Calculated properties

hexagonal HfReS$_{2}$Se$_{2}$ (space group P$\bar{6}$m2) (+2.4% biaxial (0001) strain at constant perpendicular cell length) was studied in PBE, where its theoretical band gap equals 0.00 eV.
trigonal ZrTe$_{2}$ (space group P$\bar{3}$m1) was studied in LDA (remark: without LO-TO splitting), where its top optical phonon equals 223 cm⁻¹.
monoclinic InGaO$_{3}$ (space group Cm) was studied in SCAN, where its volume equals 15.0 Å³ per atom. In the lab, InGaO3 (P63/mmc) shows a volume of 11.42 Å³/atom (diffraction).
monoclinic In$_{4}$Te$_{2}$SeS (space group Cm) (biaxial ε$_{∥}$ = -2.25%, (100) plane) was studied in PBE, where its longest distance from Se to its first shell of neighbours equals 2.654 Å and its strain normal to the (100) plane equals 2.276 %.
Within HSE03, tetragonal Li$_{2}$CdGeSe$_{4}$ (space group I$\bar{4}$2m) is found to have a theoretical band gap of 2.06 eV. When Li2CdGeSe4 (orthorhombic) is measured, the band gap is 2.5 eV.
Within PBE+D3(BJ), rhombohedral InSb$_{3}$Se$_{4}$Te$_{2}$ (space group R3m) is found to have a density of 6.348 g/cm³, a mean distance to the nearest neighbour of 2.879 Å, a lattice constant a of 4.093 Å, a lattice constant c of 56.85 Å and a mean distance from the In site to its 6 nearest neighbours of 2.822 Å.
Within PBEsol, CaPb2PSb (space group P3m1) (remark: without LO-TO splitting) is found to have a top optical phonon of 236 cm⁻¹.
Within LDA, monoclinic MnNiP$_{2}$S$_{6}$ (space group C2) (biaxial ε$_{∥}$ = -1.2%, (001) plane) is found to have a largest spin moment on one atom of 3.839 μB, an energy relative to the unstrained cell of 2.901 meV/atom and a mean in-plane stress, positive in tension of -2.273 GPa.
RuNiSi (space group F-43m) (on the lattice of CoNiSi) was studied in PBE, where its theoretical band gap equals 0.00 eV.
Within PET-OMat-S (machine-learned potential), rhombohedral Mn$_{3}$SO$_{6}$ (space group R3) is found to have a volume of 10.5 Å³ per atom.
orthorhombic SnGeO$_{2}$ (space group Pmc2$_{1}$) was studied in rev-vdW-DF2, where its hole mass (harmonic mean over directions) equals 0.573 m_e.
trigonal HfSn$_{2}$O$_{6}$ (space group P$\bar{3}$m1) was studied in PBEsol, where its theoretical smallest direct gap equals 2.053 eV.
rhombohedral ZnTiCS (space group R3m) was studied in HSE06+D3(BJ)-ATM+SOC, where its theoretical smallest direct gap equals 1.661 eV.
trigonal Hf$_{2}$SSe$_{3}$ (space group P$\bar{3}$m1) (P$\bar{3}$m1-type order, 12% pairs of dissimilar atoms) was studied in PBE+D3(BJ), where its energy of formation equals -1.42 eV per atom.
BaCaTi2O6 (space group Fm-3m) (-1.2% biaxial strain in the (001) plane) was studied in PBEsol, where its theoretical band gap equals 1.77 eV.
Within r2SCAN+rVV10, monoclinic HfSiO$_{4}$ (space group C2) (at a pressure of 4 GPa) is found to have a mean electron mass of 0.74 electron masses.
rock-salt TiN (space group Fm$\bar{3}$m) (+3.6% biaxial (001) strain at constant perpendicular cell length) was studied in PBE, where its mean distance to the nearest neighbour equals 2.125 Å, its shortest distance from Ti to its first shell of neighbours equals 2.125 Å and its longest distance from Ti to its first shell of neighbours equals 2.201 Å.
Within r2SCAN, tetragonal SrCaTi$_{2}$O$_{6}$ (space group I$\bar{4}$2m) (biaxial ε$_{∥}$ = -1.2%, (001) plane) is found to have an energy relative to the unstrained cell of 3.440 meV/atom and a mean in-plane stress, positive in tension of -4.040 GPa.
Ta2O5 (space group Cmmm) (+2.25% biaxial strain in the (001) plane) was studied in r2SCAN (remark: without LO-TO splitting), where its top optical phonon equals 765 cm⁻¹.
Within r2SCAN, cubic Li$_{2}$La (space group Fd$\bar{3}$m) is found to have a density of states within about 0.2 eV of the Fermi level of 1.234 states/eV per atom.
Ca2TiSiO6 (space group Fm-3m) (-1.2% uniaxial strain along [001]) was studied in PBE, where its energy relative to the unstrained cell equals 1.430 meV/atom and its uniaxial stress, positive in tension equals -3.456 GPa.
monoclinic Ta$_{2}$Nb$_{3}$TiC$_{6}$ (space group Pm) (uniaxial strain ∥ [010]: -2.4%) was studied in r2SCAN, where its volume equals 10.9 Å³ per atom.
Within r2SCAN, trigonal ZrSeS (space group P3m1) (keeping the SnSeS lattice) is found to have a hole mass (harmonic mean over directions) of 0.348 m_e.
Within PBE, trigonal ScLuO$_{3}$ (space group P3m1) (biaxial ε$_{∥}$ = +3.6%, (0001) plane) is found to have a theoretical smallest direct gap of 4.011 eV.